DFT results

DFT (r2SCAN) gives tetragonal CrCo3Ni4 (space group I4/mmm) a real part ε1 of the complex permittivity for 633 nm light of -13 and an ε″(633 nm) of 34.
DFT (r2SCAN) predicts that orthorhombic NbO2F (space group Amm2) has an electron effective mass m* of 0.50 m_e.
r2SCAN+rVV10 shifted to the HSE06 gap gives monoclinic RbTlGeSeS2 (space group C2/m) a refractive index along the b axis at 589 nm of 2.50, a RI at 589 nm (27° from the c axis) of 2.53 and a real part of the refractive index at 589 nm with the electric field 62° off the a axis of 2.64.
r2SCAN+U predicts that trigonal Ba3U2VO9 (space group P-3m1) has an average Ba Bader charge of 1.59 e, an average U Bader charge of 2.71 e, an average V Bader charge of 1.64 e and an average O Bader charge of -1.31 e.
DFT (r2SCAN) gives Zr3Nb2Ir3 (space group P63/mcm) a formation enthalpy of -0.76 eV atom⁻¹.
r2SCAN+rVV10 predicts that monoclinic Na2MoS4 (space group P21/m) has an average Na Bader charge of 0.88 e, an average Mo Bader charge of 1.62 e and an average S Bader charge of -0.84 e.
DFT (r2SCAN) predicts that tetragonal HfS (space group I41md) has a formation enthalpy of -1.66 eV atom⁻¹.
DFT (r2SCAN) gives trigonal Sr3Al3TaSi2O14 (space group P321) an in-plane (ab) hole effective mass of 36 m_e and a hole effective mass along c of 1.5 m_e.
DFT (r2SCAN) predicts that orthorhombic Sc2TiPd3 (space group Cmmm) (remark: elastically unstable) has an elastic constant C44 of -10.1 GPa, an elastic constant C55 of 47.6 GPa and an elastic constant C66 of 40.8 GPa.
r2SCAN+rVV10 predicts that triclinic C9H19Cl2N3O5Pt (space group P-1) has a ⟨V_Bader⟩(N) of 12.8 Å3, a ⟨V_Bader⟩(H) of 5.3 Å3, a ⟨V_Bader⟩(Pt) of 13.3 Å3, a ⟨V_Bader⟩(C) of 7.7 Å3, a ⟨V_Bader⟩(O) of 15.7 Å3 and a ⟨V_Bader⟩(Cl) of 29.1 Å3.
DFT (r2SCAN) predicts that tetragonal HfZrCu2Si4 (space group P4mm) has a dNN(Cu–Si) of 2.38 Å, a Si–Si nearest-neighbor distance of 2.60 Å, a dNN(Hf–Si) of 2.73 Å and a dNN(Zr–Si) of 2.75 Å.
Measurements on AgBiCr2O8 (I-4) find a volume of 12.94 Å³/atom (diffraction). DFT (r2SCAN) predicts that trigonal AgBiCr2O8 (space group P-3m1) has an average volume per atom of 15.9 Å3/atom.
DFT (r2SCAN) predicts that Ru2PdAl3 (space group Cmmm) has an elastic constant C44 of 121 GPa, an elastic constant C55 of 125 GPa and an elastic constant C66 of 133 GPa.
DFT (r2SCAN) predicts that tetragonal SrMgRu2Ge2 (space group P4mm) has a ⟨V_Bader⟩(Sr) of 19.7 Å3, a ⟨V_Bader⟩(Mg) of 9.3 Å3, a ⟨V_Bader⟩(Ru) of 20.7 Å3 and a ⟨V_Bader⟩(Ge) of 25.9 Å3.
DFT (r2SCAN) gives Ni3Pt3Sn2 (space group Pmmm) a formation enthalpy of -0.30 eV atom⁻¹.
r2SCAN+rVV10 gives Cs2Yb2SbP (space group P4mm) a DOS at EF of 0.17 per eV per atom.
DFT (r2SCAN) gives tetragonal Ni3Pt (space group I4/mmm) an average interband contribution to Im(ε) in the 800–2500 nm range of 40.
r2SCAN+rVV10 predicts that triclinic C14H28Co3N6O20P4 (space group P-1) has a formation enthalpy of -0.83 eV atom⁻¹.
DFT (r2SCAN) predicts that cubic ScV2Al20 (space group Fd-3m) has an absorption cross section per unit volume of a small sphere in water from 400 to 700 nm of 9.6 μm²/μm³ and an absorption cross section per unit volume of a small sphere in water from 700 to 1350 nm of 2.7 μm²/μm³.
DFT (r2SCAN) gives orthorhombic Pr2HfS5 (space group Pnma) an electron effective mass m* of 0.62 m_e.
DFT (r2SCAN) predicts that rhombohedral Mg3IrO6 (space group R-3) has an elastic constant C15 of 18.1 GPa.
DFT (r2SCAN) predicts that double perovskite Ba2ErNbO6 has a Pugh ratio (K/G) of 1.69, a vl of 6.26 km s⁻¹, a transverse wave speed cT of 3.60 km s⁻¹, an average sound velocity of 4.00 km s⁻¹, a Debye temperature of 483 K and a κL,min of 1.2 W/(m K).
DFT (r2SCAN) predicts that orthorhombic Ti2VC2 (space group Cmcm) has an elastic constant C11 of 457 GPa, an elastic constant C12 of 113 GPa, an elastic constant C13 of 126 GPa, an elastic constant C22 of 415 GPa, an elastic constant C23 of 174 GPa and an elastic constant C33 of 440 GPa.
DFT (r2SCAN) predicts that Ir3Te2Se6 (space group R-3) has a shear modulus of elasticity of 56.9 GPa, a modulus of elasticity of 140 GPa, a Poisson's coefficient ν of 0.23, a density of 9.11 g/cm3, an incompressibility K of 85.2 GPa and an AU of 0.32.